D019 Co₃Nb(0001) surface, 4.1 Å slab; GGA-PBEsol (remark: doubtful: it includes the strain energy of another functional's geometry); surface energy per unit area: 2.89 J/m^2
CuPt-ordered GaP₀.₅As₀.₅ (R3m, no. 160), neutral gallium-on-phosphorus antisite, 28-site supercell; SCAN; calculated maximum gap around the Fermi energy: 1.055 eV; calculated HOMO-LUMO gap: 0.000 eV; vs expt.: undoped GaP0.5As0.5 (alloy, F-43m): band gap = 2.0 eV (300 K)
MgSe2 (P63/mmc), P substituting for Se, 1 in 16; GGA-PBEsol; electronic DOS in a window of about ±0.4 eV centered on the Fermi energy: 0.231 states/eV per atom
hcp Sc (P63/mmc); rSCAN; electronic DOS in a window of about ±0.2 eV centered on the Fermi energy: 1.822 states/eV per atom; mean carrier speed at the Fermi energy: 2.529 10⁵ m/s
cerium tritelluride (CeTe₃) (Cmcm, no. 63), 2D sheet, 2 layers thick; PBE+D3(BJ); average nearest-neighbor distance: 3.153 Å; thickness d from the bottommost to the topmost atom: 21.59 Å; avg. interlayer spacing: 12.53 Å
Au₃In₂CuNi₆ (Pmm2, no. 25); GGA-PBE (remark: doubtful: it includes the strain energy of another functional's geometry); Ni₆CuIn₅–Ni₆CuAu₅ mixing energy (Pmm2 endmembers as reference): -31.59 meV per atom
aluminum arsenide (AlAs); HSE06@PBE; calculated energy gap: 2.09 eV; vs expt.: band gap = 2.15 eV (zincblende, 298 K)
Cd2ZnTe3 (Imm2); r²SCAN; E_form: -0.56 eV per atom
triclinic CaGe₂O₅; GGA-PBE; V/N: 11.9 A^3/atom; vs expt.: volume = 11.35 Å³/atom (diffraction)
Co₃Ge₂ (P6̄m2, no. 187), arsenic incorporated on the germanium sublattice (8-fold site), sublattice concentration 1/12; GGA-PBE; electronic DOS in a window of about ±0.4 eV centered on the Fermi energy: 1.036 states/eV per atom; electron spin polarization in an energy window around EF: -43.06 %; net magnetic moment of the simulation cell (spin only): 13.35 Bohr magnetons; highest spin magnetic moment among all atomic sites: 0.962 Bohr magnetons
Fe2CuNi (P4/mmm); LDA; electronic DOS in a window of about ±0.2 eV centered on the Fermi energy: 0.768 states/eV per atom; mean carrier speed at the Fermi energy: 3.757 10⁵ m/s; electron spin polarization in an energy window around EF: -60.55 %; highest spin magnetic moment among all atomic sites: 2.780 Bohr magnetons
ordered Ge₀.₅Si₀.₅O₂(001) surface (P2₁, no. 4), 21.1 Å slab; PET-OMAD-S (machine-learned potential); surface energy per unit area: 1.55 J/m^2
zircon-type hafnium silicate(110) surface, 11.6 Å slab; PBE0@PBE; E_vac − E_VBM: 9.59 eV
Hf2Se3S (Cm); PET-OMat-S+D3(BJ) (machine-learned potential); Hill-averaged shear modulus GH: 27.06 GPa; E_Hill: 65.59 GPa
ordered RuP₀.₅Sb₀.₅(010) surface (Pmn2₁, no. 31), 6.5 Å slab; GGA-PBE; electronic DOS in a window of about ±0.2 eV centered on the Fermi energy: 0.830 states/eV per atom
GeSi₂ (P3m1, no. 156); GGA-PBEsol; unit-cell edge length a: 3.903 Å; lattice constant c: 19.11 Å